Simulation summary

Compound, Symmetry, Case, Theory, Remark, Result, measured
monoclinic Mg₃SSe₅Zn₃, #8, (001)-plane biaxial strain: +0.75%, DFT-r2SCAN, -, average electron effective mass 0.17 m_0, -
InAg3O2, Cmme, -, DFT-r2SCAN, -, DOS near EF (about ±0.4 eV) 0.102 states/eV per atom, -
trigonal MoP₂V, #156, -, PET-OMat-S (machine-learned potential), -, modulus of rigidity (Hill average) 130.1 GPa; aggregate Young's modulus Y (VRH) 316.1 GPa; stiffness matrix element C11 282.4 GPa; stiffness matrix element C12 87.70 GPa; stiffness matrix element C13 141.2 GPa; stiffness matrix element C33 408.8 GPa, -
monoclinic IrO₄Ta, #14, external pressure of 20 GPa, DFT-r2SCAN, -, maximum first-shell bond length around tantalum 1.996 angstrom; volume change -5.654 %, -
monoclinic AgAuPt₂, #10, (001)-plane biaxial strain: +1.5%, DFT-PBEsol, -, cell length a 4.906 angstrom; b 2.827 angstrom; lattice parameter c 4.894 angstrom; density 18.05 g cm⁻³; avg. NN distance rNN 2.823 angstrom; shortest Au nearest-neighbour distance 2.823 angstrom, -
half-Heusler PtSnTi, #216, -, DFT-r2SCAN, -, ε(0) 24.0, -
rhombohedral ordered MgS₀.₅Se₀.₅, #160, -, DFT (LDA), without LO-TO splitting, highest optical phonon frequency at Γ 350 cm-1, -
BrCrS, -, "2D sheet, uniaxial strain εyy = -1.2%, y in-plane and ⊥ shortest lattice vector", DFT-HSE06, -, IP 7.02 eV, -
orthorhombic Ag₃Pb₂Zn₃, #25, -, DFT-PBE, -, DOS near EF (about ±0.2 eV) 0.343 states/eV per atom, -
cubic BaO₃Zr, -, uniaxially strained by +1.2% along [111], rigid-ion Morse (force field), without LO-TO splitting, highest optical phonon frequency at Γ 811 cm-1, "unstrained BaO3Zr (cubic perovskite, Pm-3m): highest zone-centre phonon = 516 cm⁻¹ (single crystal, infrared reflectivity with Kramers-Kronig analysis)"
tetragonal MnO₆Sr₂Ti, #123, +4.5% [110]/[001] shear strain, DFT (LDA), not the ground state, avg. NN distance rNN 2.029 angstrom; shortest O nearest-neighbour distance 1.845 angstrom; maximum first-shell bond length around oxygen 1.940 angstrom, -
rhombohedral MnO₆Sn₂Zn, #146, -, DFT-PBE, -, magnetic moment per atom 0.50 μB/atom, -